ordered Sc0.25In0.25Ga0.5N [P2/m, No. 10], +3% axial strain in the [001] direction by PBEsol -> calculated band gap 0.69 eV
Hg4Cd2STe5 [P3m1, No. 156], under uniaxial strain of +1.5% in the [1-100] direction, other dimensions fixed by PBE0 (remark: doubtful) -> calculated band gap 0.44 eV
Sn2Rh [Fm-3m, No. 225], ε_biax = +1% in the (001) plane by r²SCAN+rVV10 -> calculated band gap 0.00 eV; vs expt.: unstrained Sn2Rh (C16, I4/mcm): band gap = 0 eV (a metal, no gap)
Mg4CaGe3 [P4/mmm, No. 123] by LDA -> calculated band gap 0.00 eV
ZrTa5 [Cmmm, No. 65] by rMS-RPBEl -> calculated band gap 0.00 eV
PdPtTa2 [Amm2, No. 38], in the unit cell of Zr2PtPd by optB88-vdW -> calculated band gap 0.00 eV
Zn4CaSe4Te [Imm2, No. 44], +3% shear, axes [100] and [010] by HSE06 -> calculated band gap 1.99 eV
ordered Mg0.5Zn0.5O [P3m1, No. 156], SL with (m, n) = (3, 3) by r²SCANh -> calculated band gap 2.81 eV; vs expt.: Mg0.5Zn0.5O (alloy): band gap = 4.5 eV (film, metastable solid solution)
BaN6 [Fddd, No. 70], in the unit cell of CaN6 by r2SCAN -> calculated band gap 4.11 eV
WP2 [C2/m], -1.5% biaxial strain in the (100) plane by PBEsol -> calculated band gap 0.00 eV; vs expt.: unstrained WP2 (Cmc21): band gap = 0 eV (a metal, no gap)
ordered Rb0.5K0.5AgSe [P4mm, No. 99] by PBEsol -> calculated band gap 0.37 eV
GeSi5 [P3m1, No. 156], pressurized to 1.5 GPa by HSE06 -> calculated band gap 1.10 eV
LaScC [Pmmn] by HSE06 -> calculated band gap 0.00 eV
Zr3TeSe2 [R32, No. 155] by LDA -> calculated band gap 0.00 eV
GaCo3Sc2 [R-3m, No. 166] by HSE06 -> calculated band gap 0.00 eV
Ni8Ru [I4/mmm, No. 139] by HSE06 -> calculated band gap 0.00 eV